First-principles data

orthorhombic TiVO4 (space group Cmmm) by BLYP => density of states within about 0.2 eV of the Fermi level 0.468 states/eV per atom, spin polarisation near the Fermi level 99.42 %, largest spin moment on one atom 0.921 μB
monoclinic ordered Sr0.25Ca0.75O(010) (space group C2/m), thickness t = 6.9 Å by GGA-PBEsol => mean distance to the nearest neighbour 2.233 Å, distance between the film's outermost nuclei 5.320 Å, shortest distance between two atoms 2.201 Å
rhombohedral InSbTe3 (space group R3m) by MACE-MPA-0 (machine-learned potential) (remark: doubtful: it includes the strain energy of another functional's geometry) => energy of formation -0.21 eV/atom
tetragonal SnCuPF (space group P4/mmm) by AM05 => density of states within about 0.4 eV of the Fermi level 0.142 states/eV per atom, shear modulus (Hill average) 38.92 GPa, Young's modulus (Hill average) 100.0 GPa, elastic constant C11 107.5 GPa, elastic constant C12 45.97 GPa, elastic constant C13 36.22 GPa
Nb2AsP (space group Imm2) by GGA-PBEsol => lowest optical phonon at the zone centre (negative if imaginary) 159.9 cm⁻¹
orthorhombic Hf4CN2 (space group Cmme), neutral Hf monovacancy (V_Hf) (next to 4 N), periodic cell with 28 atoms by r²SCAN => density of states within about 0.4 eV of the Fermi level 0.371 states/eV per atom
monoclinic FeNbSe4 (space group Cm) by PBE+D3(BJ) => mean spacing of the layers 6.257 Å
CrNbC2, (11-20)-oriented film, approximately 7 Å thick, indexed in the ordered unit cell, with Hf on the outermost Cr sites by revPBE (remark: doubtful) => work function 3.41 eV
monoclinic Rb12IClBr10 (space group C2/m) by PET-MAD-S 1.6 (machine-learned potential) => transverse speed of sound in a polycrystal 1.723 km/s, elastic Debye temperature 172.2 K
cubic Sc6InSnC2 (space group Fm-3m) by DFT-LDA => calculated band gap 0.00 eV
monoclinic InGa2N2Sb (space group Cm), neutral antisite Sb on the In sublattice (Sb_In), periodic cell with 30 atoms by r²SCAN => density of states within about 0.4 eV of the Fermi level 0.161 states/eV per atom
hexagonal Zr2AlN (space group P6_3/mmc), neutral N monovacancy (V_N), periodic cell with 32 atoms by r²SCAN => density of states within about 0.4 eV of the Fermi level 0.474 states/eV per atom
hexagonal zirconium nitride(10-10) (space group P6_3/mmc), thickness t = 11.0 Å by PET-OMat-S (machine-learned potential) => surface energy 1.52 J/m2
HfSTe (space group P3m1), sheet, 4 layers by PBE+D3(BJ) (remark: doubtful) => work function 4.83 eV
tetragonal ordered Li2TiSi0.5Ge0.5O5 (space group P-4m2) by DFT-LDA (remark: doubtful: it includes the strain energy of another functional's geometry) => energy of formation -2.84 eV/atom
HfZrO4 (space group P21/m), (010) surface, 3.6 Å film by HSE06@PBE => electron affinity 1.81 eV
chalcopyrite CuGaSe2 (space group I-42d), (110) surface, 7.8 Å film by r²SCAN => ionization energy 5.24 eV
Y5Si3 (space group P63/mcm), Bi substituting for Si, 16.7% Bi by r²SCAN => density of states within about 0.4 eV of the Fermi level 0.577 states/eV per atom
PbFI, Au incorporated on the Pb sublattice (Au_Pb) in a sheet, +1.5% in-plane biaxial strain, 1 in 8 substituted by GGA-PBE => substitution energy 2.34 eV
rhombohedral CrMnTe2 (space group R3m) by GGA-PBEsol => density of states within about 0.2 eV of the Fermi level 0.469 states/eV per atom, mean Fermi velocity 3.696 10⁵ m/s, spin polarisation near the Fermi level 97.46 %, largest spin moment on one atom 4.901 μB
tetragonal ordered Hf0.5Zr0.5SiO4 (space group I-4m2), neutral antisite Hf on the Si sublattice (Hf_Si) (site 2 of 2), periodic cell with 36 atoms by GGA-PBEsol => mean outward shift of the defect site's first shell of neighbours 0.232 Å, largest shift of a host atom 0.255 Å
orthorhombic ordered Mg0.25Cd0.25Zn0.5O (space group Amm2) by r²SCAN => volume 13.4 Å³/atom
delta-gallium selenide, 2D form, 3-layer-thick film by DFT-LDA => ionization energy 5.49 eV; vs observed: GaSe (P-6m2): ionisation energy = 5.4 eV (ultraviolet photoemission in ultrahigh vacuum)
hexagonal ordered W0.5Mo0.5Se2 (space group P-6m2), neutral H in an interstitial position (H_i), periodic cell with 24 atoms by PBE+D3(BJ) (remark: doubtful) => net spin moment of the cell 0.109 μB, largest spin moment on one atom 0.024 μB